DFT results

Q: What does DFT (PBEsol) give for Pd1 Ta1 (P4/nmm, no. 129)?
A: The E_f is -0.37 eV/atom.

Task: estimate the G0W0+BSE result for beryllium oxide (F-43m, no. 216).
Answer: refractive index at λ = 589 nm from the Bethe–Salpeter equation 1.761
Experiment gives BeO (phase not stated) a refractive index of 1.73 (at 589 nm, single value).

Task: estimate the r2SCAN meta-GGA result for wolframite-type nickel molybdate (ε_[100] = -1.2%, uniaxial) (remark: not the ground state; without LO-TO splitting).
Answer: highest optical phonon frequency at Γ 844 1/cm
As measured, unstrained NiMoO4 (P2/c) has a highest zone-centre phonon of 852 cm⁻¹ (polycrystal, 295 K, Raman spectroscopy).

Task: estimate the HISS result for Zn3CdIn2P2N8 (P1).
Answer: volume per atom 11.7 Å³/atom

Q: What does HSE06 hybrid DFT give for Cd1 Hg2 S5 Se1 Zn3 (Cm, no. 8) (biaxial ε∥ = +1.2%, (001) plane) (remark: without LO-TO splitting)?
A: The highest optical phonon frequency at Γ is 311 1/cm.

Q: What does DFT (PBEsol) give for BaPbSO6 (P312) (remark: doubtful)?
A: The directionally averaged hole effective mass (harmonic mean) is 4.159 mₑ.

Q: What does DFT-LDA give for B20 RhGe (P213) (remark: doubtful: the average over energy may be far from the value at the Fermi level itself, and can even change the other way)?
A: The DOS near EF (about ±0.2 eV) is 0.249 states/eV per atom.

Task: estimate the PET-OMat-S (machine-learned potential) result for Al1 As1 Ga1 N1 (Cc, no. 9).
Answer: incompressibility 103 GPa

Task: estimate the HSE06+D3(BJ) result for S5 Sb4 (P2_1, no. 4) (2 GPa).
Answer: calculated bandgap energy 1.66 eV

Task: estimate the PET-MAD-S 1.6 (machine-learned potential) result for Al4 Ge3 P4 Si1 (Cm, no. 8).
Answer: volume per atom 21.2 Å³/atom

Q: What does DFT (PBEsol) give for As2 Ca1 Mn2 (P-3m1, no. 164) (biaxial ε∥ = +1%, (0001) plane) (remark: not the ground state)?
A: The lowest zone-center optical phonon frequency (negative if imaginary) is 99.43 1/cm.

Task: estimate the AM05 result for Ag1 Cu1 Ti4 (P4/mmm, no. 123).
Answer: DOS near EF (about ±0.2 eV) 0.647 states/eV per atom